Calculated properties

Y2Ni2Te in P-6m2, +1% biaxial strain in the (0001) plane
functional: HSEsol+SOC
cell volume per atom: 21.8 A^3/atom

BeCu₂SnSeS₃ in No. 1, at 20 GPa
functional: TASK
theoretical Eg (direct): 1.774 eV

Y₁₀CuAu in No. 139, using the La₁₀CuAu cell parameters
functional: DFT (r2SCAN)
remark: without LO-TO splitting
highest Γ-point phonon frequency: 143 cm^-1

Ag₃NbSe₄ in No. 215
functional: TASK
CBM effective mass: 1.54 mₑ

rutile SnO₂ in No. 136, under biaxial strain of -1% in the (110) plane
functional: PET-OMat-S+D3(BJ) (machine-learned potential)
elastic strain energy: 3.883 meV atom⁻¹
mean biaxial stress (tension positive): -5.113 GPa

Cr₂FeCoAl₈ in No. 139
functional: AM05
remark: not the ground state
cell volume per atom: 13.1 A^3/atom

MnFe2Al3 in P4/mmm, at 4 GPa
functional: PET-OMat-S (machine-learned potential)
cell volume per atom: 11.9 A^3/atom

ilmenite CdSnO₃ in No. 148, uniaxial strain ε = +1.5% along [11-20]
functional: DFT (LDA)
elastic strain energy: 1.613 meV atom⁻¹
longitudinal stress in uniaxial tension (+) or compression (−): 2.732 GPa

RbKNaTiOF₅ in No. 44
functional: DFT (PBEsol)
cell volume per atom: 14.8 A^3/atom

In₂Ga₄AsP₃Sb₂ in No. 5
functional: DFT (r2SCAN)
cell volume per atom: 25.1 A^3/atom

CaSb₂ in No. 63
functional: MS0
remark: doubtful
D(E) averaged from about 0.2 eV below to about 0.2 eV above EF: 0.323 states/eV per atom

LaAgMgGa₄ in No. 123
functional: SOGGA
lowest q = 0 optical phonon frequency ν_opt (minus sign if imaginary): 54.14 cm^-1

Ta₂PdSb₃ in No. 115
functional: DFT (PBEsol)
lowest q = 0 optical phonon frequency ν_opt (minus sign if imaginary): 76.68 cm^-1

Ba₄SbCl₅ in No. 71, using the Ba₄AsCl₅ cell parameters
functional: hybrid DFT (HSE06)
theoretical Eg: 1.80 eV

RbBeBr₃ in No. 36
functional: DFT (r2SCAN)
direction-averaged hole mass mh (harmonic mean): 1.572 mₑ
highest Γ-point phonon frequency of the simulation cell: 542.8 cm^-1

OsIr₇ in No. 225
functional: optB86b-vdW
D(E) averaged from about 0.2 eV below to about 0.2 eV above EF: 0.903 states/eV per atom

PtTe in No. 63
functional: hybrid DFT (HSE06)
cell volume per atom: 22.1 A^3/atom
lab value: PtTe (P63/mmc): volume = 19.93 Å³/atom (diffraction)

VOCl₂Br in No. 12
functional: rVV10
lowest q = 0 optical phonon frequency ν_opt (minus sign if imaginary): -376.4 cm^-1

Al₄PAs₂Sb in No. 160
functional: MS0
cell volume per atom: 24.0 A^3/atom

Ge3Se2Te in P21/m
functional: DFT (r2SCAN)
cell volume per atom: 25.2 A^3/atom

A15 Nb₃Rh, under biaxial strain of -2% in the (111) plane
functional: DFT (r2SCAN)
remark: without LO-TO splitting
highest Γ-point phonon frequency: 301 cm^-1

ZrIrP in No. 216
functional: DFT (r2SCAN)
cell volume per atom: 18.1 A^3/atom

Rb₂NaIrCl₆ in No. 225
functional: DFT (r2SCAN)
static dielectric constant ε0: 7.0

Rb4AuI3 in Cmmm, at 2 GPa
functional: CAM-B3LYP
theoretical Eg (direct): 6.644 eV

CdZnS₂ in No. 160, ε = -2.4% along [0001], all other strain components zero
functional: r2SCAN+rVV10
theoretical Eg: 1.88 eV

NbIO₄F₂ in No. 1
functional: DFT (LDA)
remark: doubtful
CBM effective mass: 0.99 mₑ

CrIr₃ in No. 221
functional: DFT (r2SCAN)
cell volume per atom: 13.8 A^3/atom

irarsite (IrAsS) in No. 198
functional: PBE0-1/3
theoretical Eg (direct): 4.308 eV

Sc4IrAu in P4/mmm
functional: TM
remark: doubtful
magnetic moment: 0.16 μB per atom

Rb2PdF3Br in Amm2
functional: DFT (r2SCAN)
lowest q = 0 optical phonon frequency ν_opt (minus sign if imaginary): 45.33 cm^-1
orientationally averaged electronic relative permittivity εr,∞: 2.669
mean long-wavelength refractive index: 1.634

SrGeSSe in No. 123
functional: PET-MAD-S 1.6 (machine-learned potential)
C44: 23.72 GPa
Poisson's ratio from the Hill-averaged bulk and shear moduli: 0.251
speed of sound (longitudinal, polycrystalline): 4.862 km/s
speed of sound (shear waves, polycrystal): 2.805 km/s
elastic Debye temperature θD: 313.7 K

K₂BaSrI₆ in No. 146
functional: DFT (r2SCAN)
E_form: -2.02 eV per atom